Simulation summary

| Crystal | Symmetry | Case | experiment | Method | Remark | Result |
|---|---|---|---|---|---|---|
| BaPtN | P42/mmc | Pb substituting for Pt, 1 in 8 | - | PBEsol | - | electronic DOS in a window of about ±0.4 eV centered on the Fermi energy 0.408 states/eV per atom |
| TaV4Mo5 | P4/mmm | - | - | PET-MAD-S 1.6 (machine-learned potential) | - | lowest zone-center optical phonon frequency (negative if imaginary) 46.70 cm^-1 |
| NiAuSn6 | R-3, rhombohedral | - | - | PBEsol | - | formation energy from the elements -0.11 eV per atom |
| Ag2CdGeS4 | I-42m | neutral S vacancy, 32-atom cell, from the pure elements | - | r²SCAN | - | E_f 2.01 eV |
| Zr2TiSi2 | P4/mbm | - | - | r²SCAN | - | electronic DOS in a window of about ±0.4 eV centered on the Fermi energy 0.814 states/eV per atom |
| SnS2 | R-3m | Hf substituting for Sn (site 2 of 2), 1 in 12 | - | r2SCAN+D3(BJ) | - | lattice parameter a 3.661 Å; cell parameter along the c axis 53.59 Å; average distance from the impurity site to the 6 nearest atoms 2.563 Å; volume change per atom 0.042 % |
| V2W | P-3m1, trigonal | (10-10)-oriented surface, slab thickness = 14.7 Å | - | r2SCAN+D3(BJ) | - | work function φ 3.89 eV |
| Ti2Te | I4/mmm, tetragonal | (100)-oriented surface, slab thickness = 8.7 Å | - | HISS | - | theoretical energy band gap 0.00 eV |
| KNa2P | - | film, in (110) orientation,, with a thickness of about 8 Å, orientation given in the ordered crystal's own axes | - | PBEsol+D3(BJ) | - | electron affinity (EA) 2.97 eV |
| Hg4ZnSe2Te3 | Imm2, orthorhombic | - | - | HSEsol | - | theoretical E_gap (HOMO-LUMO) 0.000 eV |
| ZrMoO4 | I4_1/amd, tetragonal | - | - | PBEsol | - | largest atomic spin magnetic moment 1.377 Bohr magnetons |
| AlInB4SbAs5 | Cm, monoclinic | - | - | vdW-DF-C09 | doubtful: it includes the strain energy of another functional's geometry | mixing enthalpy with respect to Cm Al2B4SbAs5 and Cm In2B4SbAs5 30.21 meV atom⁻¹ |
| Ba3Pt7Ga2 | C2/m | - | - | BEEF-vdW | - | electronic DOS in a window of about ±0.4 eV centered on the Fermi energy 0.386 states/eV per atom |
| CuNi3Al6 | Amm2, orthorhombic | - | - | MACE-MPA-0 (machine-learned potential) | - | V/N 12.9 Å³/atom |
| Cu2Ni4Pd | Cm | - | - | LDA | - | net magnetization 0.28 Bohr magnetons per atom |
| AlTiTaO6 | P42nm | neutral Al vacancy, 36-atom cell | - | PBEsol | - | theoretical maximum bandgap in the neighbourhood of the Fermi energy 2.251 eV; theoretical E_gap (HOMO-LUMO) 0.000 eV |
| YbAuSb | P63mc | (10-10) surface, 16.1 Å film | - | r²SCAN | 4f levels left out | IP 4.16 eV |
| silicon | P2_1/m, monoclinic | (110)-oriented surface, H-capped slab of thickness 9.7 Å | - | revTPSS | - | electron affinity (EA) 3.69 eV |
| AgAlTe2 | I-42d | Ru substituting for Ag, 25% Ru | - | LDA | - | theoretical E_gap (HOMO-LUMO) 0.000 eV |
| alpha-Cu3V2O8 | P-1 | Sb substituting for V, 1 in 4 | undoped Cu3V2O8 (P-1): band gap = 2.18 eV (powder, diffuse reflectance) | HSE06 | - | theoretical maximum bandgap in the neighbourhood of the Fermi energy 3.071 eV; theoretical E_gap (HOMO-LUMO) 3.071 eV; total spin moment ms of the cell 6 Bohr magnetons; largest atomic spin magnetic moment 0.770 Bohr magnetons |
| In6GaAsP2Sb4 | Cm, monoclinic | - | - | HSE06 | doubtful: it includes the strain energy of another functional's geometry | mixing enthalpy with respect to Cm In6GaAs3Sb4 and Cm In6GaP3Sb4 -2.290 meV atom⁻¹ |
| Ba2In5AlGa2 | P-4m2, tetragonal | - | - | TM | doubtful: it includes the strain energy of another functional's geometry | mixing enthalpy with respect to P-4m2 Ba2In5Al3 and P-4m2 Ba2In5Ga3 -3.753 meV atom⁻¹ |
| Ag5ZnIn | P4/mmm, tetragonal | Si substituting for In, 1 of 4 replaced | - | HSE06 | doubtful: it includes the strain energy of another functional's geometry | substitutional energy 1.11 eV |
| CsKO8BrCl | R3m, rhombohedral | - | - | r²SCAN | - | V/N 17.7 Å³/atom |